Calculations on a two-dimensional (2D) nanosheet of CdCl<sub>2</sub> [R-3m] (4L) with PBE+D3(BJ) yield a computed E<sub>g</sub> of 3.58 eV. Measurements on bulk CdCl2 (R-3m) find a band gap of 6.4 eV (single crystal, near-normal-incidence reflectance).

Calculations on W<sub>2</sub>HfMoS<sub>4</sub>Se<sub>4</sub> [Pm] with PBE+D3(BJ) yield a computed E<sub>g</sub> of 0.00 eV.

With PBE+D4+U, we obtain for a sheet of CdZnCl4 a computed E<sub>g</sub> of 4.06 eV.

With PW91, we obtain for the (100) face of BaCuCoAs<sub>2</sub> [I-4m2] (d<sub>slab</sub> = 8.3 Å) a computed E<sub>g</sub> of 0.00 eV.

With PBEsol, we obtain for the (10-10) face of WC [P6<sub>3</sub>/mmc] (d<sub>slab</sub> = 7.6 Å) a computed E<sub>g</sub> of 0.00 eV. As measured, bulk WC (P-6m2) has a band gap of 0 eV (a metal, no gap).

Calculations on a (110)-oriented film of AuInSn<sub>2</sub> (~7 Å thick, indexed on the ordered crystal's axes, outermost In replaced by Ag) with LDA yield a computed E<sub>g</sub> of 0.00 eV.

With HSE06@PBE, we obtain for a two-dimensional (2D) nanosheet of HgGeBr<sub>3</sub>Cl<sub>3</sub> a computed E<sub>g</sub> of 3.00 eV.

With PBEsol, we obtain for the (11-20) surface of TiMoN2 [P-6m2] (8.6 Å film) a computed E<sub>g</sub> of 0.00 eV.

Calculations on monoclinic Li2ZrO3 [C2/c] with GW (G0W0@PBE) yield a computed E<sub>g</sub> of 5.77 eV. Experiment gives Li2ZrO3 (C2/c) a smallest direct gap of 5.5 eV (powder, UV-vis diffuse reflectance).

With GW (G0W0@PBE), we obtain for Al2SbAs [P-4m2] a computed E<sub>g</sub> of 1.24 eV.

With r²SCAN, we obtain for TiHf2NbC4 [C2/m] a computed E<sub>g</sub> of 0.00 eV.

Calculations on the (110) face of fluorite-type AuIn<sub>2</sub> (d<sub>slab</sub> = 6.9 Å) with LDA yield a computed E<sub>g</sub> of 0.00 eV. As measured, bulk AuIn2 (Fm-3m) has a band gap of 0 eV (a metal, no gap).

Calculations on zinc-blende GaN [F-43m] with HSE06@PBE yield a computed E<sub>g</sub> of 3.03 eV. As measured, it has a band gap of 3.3 eV (zincblende, 0 K, direct).

With HSE06, we obtain for the (110) face of B1 PbSe (d<sub>slab</sub> = 11.0 Å) a computed E<sub>g</sub> of 0.54 eV. When bulk PbSe (halite, Fm-3m) is measured, the band gap is 0.27 eV.

Calculations on the (100) face of CaZn<sub>2</sub>Ge<sub>2</sub> [P4/nmm] (d<sub>slab</sub> = 8.5 Å) with PBE+D3(BJ) yield a computed E<sub>g</sub> of 0.00 eV.

Calculations on Si<sub>2</sub>N<sub>2</sub>O [Cmc2<sub>1</sub>] with PBE yield a computed E<sub>g</sub> of 5.19 eV.